Computed values

PBE+rVV10L predicts that As substituting for Se (site 4 of 4) in Mo4S3Se4Te (space group Pm) (1 in 8) has a calculated widest DOS gap near the Fermi level E_F of 0.304 eV and a calculated gap between the highest occupied and lowest unoccupied levels of 0.000 eV.
PBE0@PBE gives GeN₄Si₂ (space group #6) a calculated widest DOS gap near the Fermi level E_F of 6.073 eV and a calculated gap between the highest occupied and lowest unoccupied levels of 6.073 eV.
As measured, Bi2SeTe2 (R-3m) has a band gap of 0.29 eV (maximum of Bi2Te3-Bi2Se3 solid solutions, near this composition). PBE+D3(BJ) gives Bi₂SeTe₂ (space group #10) a calculated widest DOS gap near the Fermi level E_F of 0.285 eV and a calculated gap between the highest occupied and lowest unoccupied levels of 0.285 eV.
DFT-HSE06 predicts that neutral antisite Ge on the Si sublattice (Ge(Si)) (site 1 of 7) in GeSi₇ (space group #12) (32-atom supercell) has a calculated widest DOS gap near the Fermi level E_F of 1.210 eV and a calculated gap between the highest occupied and lowest unoccupied levels of 1.210 eV.
DFT (LDA) gives Sn substituting for Sc in ScZnInO4 (space group R3m) (1 in 4) a calculated widest DOS gap near the Fermi level E_F of 1.217 eV and a calculated gap between the highest occupied and lowest unoccupied levels of 0.000 eV.
In experiments on Al0.5In0.5P (alloy, F-43m), the smallest direct gap is 2.69 eV (film, 5 K). PBEsol+D3(BJ) predicts that CuPt-ordered AlInP₂ has a calculated widest DOS gap near the Fermi level E_F of 1.216 eV and a calculated gap between the highest occupied and lowest unoccupied levels of 1.216 eV.
Experiment gives Si0.5Ge0.5 (alloy, amorphous) an optical gap of 1.45 eV (film, hydrogenated a-Si,Ge:H, about 50 at.% Ge, glow discharge, Tauc plot). WC predicts that SiGe (space group C2/m) has a calculated widest DOS gap near the Fermi level E_F of 0.434 eV and a calculated gap between the highest occupied and lowest unoccupied levels of 0.434 eV.
r²SCAN+D4 gives Mg₂STe (space group #8) a calculated widest DOS gap near the Fermi level E_F of 2.452 eV and a calculated gap between the highest occupied and lowest unoccupied levels of 2.452 eV.
HSE06@PBE predicts that neutral antisite P on the As sublattice (P(As)) in AsGa₃InP₃ (space group #156) (32-atom supercell) has a calculated widest DOS gap near the Fermi level E_F of 1.354 eV and a calculated gap between the highest occupied and lowest unoccupied levels of 1.354 eV.
In the lab, N4Si3 (amorphous) shows a band gap of 5.0 eV (298 K). HSE06@PBE predicts that β-N₄Si₃ (space group #176) has a calculated widest DOS gap near the Fermi level E_F of 5.728 eV and a calculated gap between the highest occupied and lowest unoccupied levels of 5.728 eV.
HSE06@PBE gives GeMg₂O₆Si (space group #146) a calculated widest DOS gap near the Fermi level E_F of 6.206 eV and a calculated gap between the highest occupied and lowest unoccupied levels of 6.206 eV.
DFT-HSE06 predicts that Bi substituting for Se in Cd3SeTe2 (space group Cm) (1 in 5) has a calculated widest DOS gap near the Fermi level E_F of 0.416 eV, a calculated gap between the highest occupied and lowest unoccupied levels of 0.248 eV and a maximum site-projected spin moment of 0.250 μB.
DFT-HSE06 predicts that vacancy-ordered double perovskite Br₆Rb₂Sn (remark: doubtful) has a calculated widest DOS gap near the Fermi level E_F of 2.376 eV.
Experiment gives undoped P4Ru (h, triclinic, P-1) a band gap of 0.64 eV (powder, 400 to 550 K, thermal gap, twice the resistivity activation energy, resistivity vs temperature). DFT-r2SCAN gives a Co-on-Ru substitution (Co(Ru)) (site 1 of 2) in triclinic P₄Ru (1-in-6 replacement) (remark: doubtful) a calculated widest DOS gap near the Fermi level E_F of 0.549 eV.
DFT-r2SCAN gives a neutral O vacancy (V(O)) (site 4 of 4) in Mg₂O₃Zn (space group #10) (48-atom supercell) a calculated widest DOS gap near the Fermi level E_F of 2.495 eV and a calculated gap between the highest occupied and lowest unoccupied levels of 2.495 eV.
As measured, Mg0.5Zn0.5O (alloy) has a band gap of 4.5 eV (film, metastable solid solution). DFT-r2SCAN gives a neutral Zn vacancy (V(Zn)) (site 1 of 3) in MgO₂Zn (space group #156) (48-atom supercell) a calculated widest DOS gap near the Fermi level E_F of 2.977 eV and a calculated gap between the highest occupied and lowest unoccupied levels of 0.000 eV.
HSEsol gives a neutral Zn vacancy (V(Zn)) in Mg₃O₅Zn₂ (space group #166) (40-atom supercell) a calculated widest DOS gap near the Fermi level E_F of 3.582 eV, a calculated gap between the highest occupied and lowest unoccupied levels of 0.000 eV, a total magnetic moment per cell of 2 μB and a maximum site-projected spin moment of 0.340 μB.
DFT-PBE predicts that neutral antisite Nb on the Li sublattice (Nb(Li)) (site 1 of 2) in Li₂NbO₆Ta (space group #146) (40-atom supercell) (remark: doubtful: the moment doesn't fit the electron count, so bands are partly filled on this k-mesh) has a calculated widest DOS gap near the Fermi level E_F of 2.525 eV and a calculated gap between the highest occupied and lowest unoccupied levels of 0.000 eV.
As measured, LiInO2 (I41/amd) has an optical gap of 4.0 eV (from a Tauc plot, at an unstated temperature, by diffuse reflectance, on a powder). HSE06@PBE gives LiInO2 (space group I41/amd) (under +1.2% of biaxial strain in the (001) plane) a calculated widest DOS gap near the Fermi level E_F of 3.353 eV and a calculated gap between the highest occupied and lowest unoccupied levels of 3.353 eV.
DFT-HSE06 gives AgAlCd₂Te₄ (space group #38) a calculated widest DOS gap near the Fermi level E_F of 1.049 eV and a calculated gap between the highest occupied and lowest unoccupied levels of 1.049 eV.
In experiments on undoped MgTe (phase not stated), the band gap is 3.49 eV. PBE0@PBE gives a neutral Te vacancy in MgTe (space group P6422) (24-atom cell) a calculated widest DOS gap near the Fermi level E_F of 1.543 eV and a calculated gap between the highest occupied and lowest unoccupied levels of 1.543 eV.
HSE06@PBE predicts that a Hg-on-Mg substitution (Hg(Mg)) in Mg₃Te₄Zn (space group #215) (1-in-12 replacement) has a calculated widest DOS gap near the Fermi level E_F of 2.378 eV and a calculated gap between the highest occupied and lowest unoccupied levels of 2.378 eV.
DFT-PBE predicts that a Ba-on-K substitution (Ba(K)) in K₂MnS₂ (space group #72) (12.5% Ba substitution) has a calculated widest DOS gap near the Fermi level E_F of 0.713 eV and a calculated gap between the highest occupied and lowest unoccupied levels of 0.035 eV.
DFT-HSE06 predicts that a Br-on-S substitution (Br(S)) (site 1 of 4) in As₂CrKS₇ (space group #5) (1-in-21 replacement) has a calculated widest DOS gap near the Fermi level E_F of 0.806 eV, a calculated gap between the highest occupied and lowest unoccupied levels of 0.279 eV, a total magnetic moment per cell of 8 μB and a maximum site-projected spin moment of 2.922 μB.
vdW-DF2 gives a neutral In vacancy (V(In)) in AlInN₄Sc₂ (space group #25) (32-atom supercell) (remark: doubtful: the moment doesn't fit the electron count, so bands are partly filled on this k-mesh) a calculated widest DOS gap near the Fermi level E_F of 1.007 eV and a calculated gap between the highest occupied and lowest unoccupied levels of 0.000 eV.
DFT-PBE gives Ge₃O₈Zr (space group #47) a calculated widest DOS gap near the Fermi level E_F of 1.207 eV and a calculated gap between the highest occupied and lowest unoccupied levels of 1.207 eV.
DFT-HSE06 predicts that a neutral Ge-on-Sn antisite in SnGeSe2 (space group Pmc21) (32-atom cell) has a calculated widest DOS gap near the Fermi level E_F of 1.171 eV and a calculated gap between the highest occupied and lowest unoccupied levels of 1.171 eV.
DFT-HSE06 gives a Ga-on-Ge substitution (Ga(Ge)) (6-fold site) in Ge₃N₈Si₃ (space group #44) (1-in-6 replacement) a calculated widest DOS gap near the Fermi level E_F of 2.501 eV, a calculated gap between the highest occupied and lowest unoccupied levels of 0.000 eV, a total magnetic moment per cell of 1 μB and a maximum site-projected spin moment of 0.128 μB.
DFT-PBE predicts that AlAs₂Ga₂P (space group #6) has a calculated widest DOS gap near the Fermi level E_F of 1.030 eV and a calculated gap between the highest occupied and lowest unoccupied levels of 1.030 eV.
DFT (LDA) gives Ga2Al5As5Sb2 (space group R3m) a calculated widest DOS gap near the Fermi level E_F of 0.266 eV and a calculated gap between the highest occupied and lowest unoccupied levels of 0.266 eV.
In the lab, Li2MnO3 (C2/m) shows an optical gap of 2.03 eV (roughly, at an unstated temperature, from the optical absorption edge) and an ordered moment of 2.296 μB (single crystal, for Mn, 10 K, single-crystal neutron diffraction). PBE0 predicts that monoclinic Li₂MnO₃ has a calculated widest DOS gap near the Fermi level E_F of 4.720 eV, a calculated gap between the highest occupied and lowest unoccupied levels of 4.720 eV and a maximum site-projected spin moment of 2.915 μB.
PBE0@PBE gives a neutral Al-on-Ga antisite in AlGaN2 (space group R-3m) (28-atom cell) a calculated widest DOS gap near the Fermi level E_F of 4.323 eV and a calculated gap between the highest occupied and lowest unoccupied levels of 4.323 eV.